Calculated properties

When a (11-20)-oriented surface of In4NP3 in #160 (slab thickness = 4.1 Å) is calculated with PBEsol, the calculated bandgap is 1.66 eV.

When orthorhombic ZnSb is calculated with PBE0@PBE, the calculated bandgap is 1.08 eV. Experimentally, ZnSb (Pbca) has a band gap of 0.56 eV.

When a freestanding sheet of Sc3SbAs2Se3Te6 is calculated with HSEsol, the calculated bandgap is 0.92 eV.

We ran PBEsol on LaYSc2O6 in #121 and found that its calculated bandgap is 3.23 eV.

When InGaN2 in Pmc21 is calculated with GW (G₀W₀@PBE), the calculated bandgap is 1.19 eV. When In0.5Ga0.5N (alloy, wurtzite, P63mc) is measured, the band gap is 1.75 eV (film, 295 K, optical absorption).

We ran revPBE on CdHfO3 in #8 and found that its calculated bandgap is 2.05 eV.

When ScAlN2 in P3m1 is calculated with HSE06, the calculated bandgap is 4.57 eV.

When K2NaAlP2 in #72 is calculated with HSE06@PBE, the calculated bandgap is 2.22 eV.

When a (101)-oriented surface of Bi2O2Se in #139 (slab thickness = 3.7 Å) is calculated with PBE, the calculated bandgap is 1.71 eV.

When the (11-20) surface of hexagonal diamond Si in P63/mmc (7.7 Å film, hydrogen-capped) is calculated with GLLB-SC, the calculated bandgap is 2.74 eV. Measurements on bulk Si (4-layer polytype, P63/mmc) find a band gap of 1.2 eV (optical transmission).

When Pt6GeSi2 in #174 is calculated with LDA, the calculated bandgap is 0.00 eV.

When ScAgP2S6 in #163 is calculated with HSE06, the calculated bandgap is 2.91 eV.

We ran HSE06@PBE on a (11-20)-oriented surface of ordered PbS0.5Se0.5 in #166 (slab thickness = 8.5 Å) and found that its calculated bandgap is 1.73 eV. When bulk PbS0.5Se0.5 (alloy, Fm-3m) is measured, the band gap is 0.33 eV (300 K).

When the (101) surface of SrCo2As2 in I4/mmm (7.4 Å film) is calculated with PBE, the calculated bandgap is 0.00 eV.

When Zn2Ge2AsP3 in #5 is calculated with PBE, the calculated bandgap is 0.86 eV.

When Fe2PBr in #99 is calculated with PBE+D3(BJ), the calculated bandgap is 0.00 eV.